DFT results

Formula & Symmetry & System & measured & Theory & Remark & Result \\
\hline
CuCdNiF6 & P-31c & - & - & PBE+U & - & magnetization M 0.33 μB per atom \\
Ti$_{3}$VO$_{8}$ & P$\bar{4}$m2 & under uniaxial strain of +1.5% in the [001] direction & - & MACE-MPA-0 (machine-learned potential) & - & E$_{strained}$ − E$_{unstrained}$ 0.801 meV per atom; σ (uniaxial, tension positive) 1.410 GPa \\
CaF2-type CoSi$_{2}$ & - & P = 3 GPa & CoSi2 (Fm-3m) at ambient pressure: volume 12.87 Å³/atom (diffraction) & PBE & - & volume 12.7 Å3/atom \\
Sr$_{2}$CaHf$_{2}$O$_{7}$ & I4mm & P = 4.5 GPa & - & PBE & - & calculated bandgap energy 3.63 eV \\
TiWCS & P-6m2 & - & - & PET-OMat-S (machine-learned potential) & - & E$_{f}$ -0.69 eV per atom \\
hexagonal BN & - & applied [11$\bar{2}$0]–[1$\bar{1}$00] shear of +2.25% & - & LDA & doubtful & hole effective mass (harmonic mean over directions) 0.935 m₀ \\
Ni$_{15}$Al$_{4}$Ge & P4/mmm & - & - & PBE & - & largest local magnetic moment (spin contribution) 0.280 μB \\
SbPbO$_{2}$ & P6$_{3}$/mmc & - & - & MACE-MPA-0 (machine-learned potential) & - & wavenumber of the lowest-lying optical phonon at the Brillouin zone centre (negative if imaginary) -42.81 cm-1 \\
HfSi$_{2}$CGe$_{2}$ & P3m1 & - & - & PBE & - & density of states within about 0.2 eV of the Fermi energy 0.401 states/eV per atom \\
NiF$_{2}$ & P4$_{2}$/mnm & with the lattice vectors of VF$_{2}$ & - & PBE+U & - & magnetization M 0.67 μB per atom \\
Pb$_{2}$TiNbSe$_{6}$ & P$\bar{3}$m1 & - & - & PBE & - & E$_{f}$ -0.62 eV per atom \\
cubic SrSnO$_{3}$ & - & - & SrSnO3 (Pnma): volume 13.07 Å³/atom (diffraction) & PET-OMAD-S+D3(BJ) (machine-learned potential) & - & volume 13.1 Å3/atom \\